formula & space group & theory & atomic volume [Å³/atom] & observed \\
\hline
WMoN2 & P-3m1 & DFT-LDA & 9.8 & - \\
Ag & Fm-3m & rev-vdW-DF2 & 17.2 & volume = 17.06 Å³/atom (diffraction) \\